## CaRhAl5 (P4/mmm), Na substituting for Ca, 1 in 4
TM results
remark: doubtful: it includes the strain energy of another functional's geometry
substitutional energy: 1.58 eV

## ZnCaBa(110) surface (I4mm, No. 107), 13.6 Å thick
DFT-r2SCAN results
average DOS within approximately ±0.2 eV of the Fermi level: 0.927 states/eV per atom

## CuSr<sub>2</sub>O<sub>3</sub> (Immm, No. 71), Pt at the Cu position, substituted fraction x = 1/5
PET-MAD-S 1.6 (machine-learned potential) results
substitutional energy: 0.29 eV

## VZr<sub>3</sub>N<sub>4</sub> (Pm-3m, No. 221)
RPA@PBEsol results
remark: not the ground state; doubtful: it includes the strain energy of another functional's geometry
formation energy: -1.58 eV per atom

## ordered Mg<sub>0.25</sub>Cd<sub>0.25</sub>Zn<sub>0.5</sub>O (Pmm2, No. 25), neutral O vacancy (next to 2 Mg and 2 Zn), supercell size: 32 atoms, reference: pure elements
vdW-DF-cx results
remark: doubtful: it includes the strain energy of another functional's geometry
defect formation enthalpy ΔH<sub>f</sub>: 4.97 eV

## CaRbF<sub>3</sub>(101) surface (P4/mbm, No. 127), 14.5 Å thick
DFT-r2SCAN results
theoretical min. direct gap: 6.357 eV
experimental value: bulk CaRbF3 (Pm-3m): band gap 10.9 eV

## W<sub>7</sub>Ti (P4/mmm, No. 123), vanadium at the Ti position, substituted fraction x = 1/4
PET-OMat-S (machine-learned potential) results
substitutional energy: 0.09 eV

## Ga<sub>4</sub>Ir<sub>2</sub>RuSr (R-3m, No. 166)
DFT-PBEsol results
average DOS within approximately ±0.4 eV of the Fermi level: 0.401 states/eV per atom

## NiCo<sub>4</sub> (Immm, No. 71)
PET-OMat-S (machine-learned potential) results
average volume per atom: 10.8 Å³ per atom

## BiBa<sub>2</sub>KO (P4/mmm, No. 123), neutral Bi vacancy, supercell size: 40 atoms, reference: pure elements
PET-OMat-S (machine-learned potential) results
defect formation enthalpy ΔH<sub>f</sub>: 2.87 eV

## Hf4S5Se2Te (Cm), neutral Hf vacancy (next to 3 S, 1 Se and 2 Te), 24-atom cell, from the pure elements
r2SCAN+D3(BJ) results
remark: doubtful: the cell, or its vacuum, may be too small for this result
defect formation enthalpy ΔH<sub>f</sub>: 5.45 eV

## L10 PtV
MEAM (force field) results
average volume per atom: 14.0 Å³ per atom
experimental value: volume 14.08 Å³/atom (diffraction)

## Mo3VSe4Te4 (P3m1), neutral Mo vacancy (site 1 of 3), 36-atom cell
r2SCAN+rVV10 results
mean outward NN displacement Δr around the defect: 0.006 Å
displacement d<sub>max</sub> of the most displaced host atom: 0.216 Å

## La8N2P4BiSb (Amm2)
DFT-r2SCAN results
remark: doubtful: it includes the strain energy of another functional's geometry
alloy formation enthalpy from the Cmcm parent compounds La<sub>4</sub>NP<sub>2</sub>Bi and La<sub>4</sub>NP<sub>2</sub>Sb: -0.174 meV per atom

## 211 MAX phase AlV<sub>2</sub>C, W at the vanadium position, substituted fraction x = 1/16
DFT-HSE06 results
substitutional energy: 1.02 eV

## Cd2Zn6SeS5Te2 (Cm)
DFT-r2SCAN results
orientationally averaged effective hole mass (harmonic average): 0.325 m_e
alloy formation enthalpy from the Imm2 parent compounds CdZn<sub>3</sub>Se<sub>3</sub>Te and CdZn<sub>3</sub>S<sub>3</sub>Te: 0.746 meV per atom

## NiNbB (P-62m, No. 189), Fe at the Ni position, substituted fraction x = 1/9
DFT-PBEsol results
substitutional energy: -0.08 eV

## In<sub>4</sub>Ag(001) surface (I4/m, No. 87), 7.3 Å thick
DFT-HSE06 results
remark: doubtful: it includes the strain energy of another functional's geometry
γ<sub>surf</sub>: 0.32 J/m^2

## Al<sub>2</sub>CuPd<sub>6</sub>(001) surface (Fmmm, No. 69), 18.2 Å thick
LDA (VWN) results
remark: doubtful: it includes the strain energy of another functional's geometry
γ<sub>surf</sub>: 1.94 J/m^2

## CaSb(10-10) surface (P6<sub>3</sub>/mmc, No. 194), 12.3 Å thick
HISS results
theoretical energy gap: 0.00 eV

## PdZn5 (P-62m)
DFT-PBEsol results
average volume per atom: 13.7 Å³ per atom

## 4H-SiC
TASK results
theoretical widest DOS gap near the Fermi level E<sub>F</sub>: 2.948 eV
theoretical occupied-unoccupied gap: 2.948 eV
experimental value: band gap 3.27 eV (4H)

## C54 TiGe<sub>2</sub>(010) surface (Fddd, No. 70), 6.4 Å thick
DFT (LDA) results
WF: 4.68 eV

## monoclinic Co<sub>2</sub>NiSe<sub>4</sub>(001) surface, 5.3 Å thick
DFT-r2SCAN results
γ<sub>surf</sub>: 0.83 J/m^2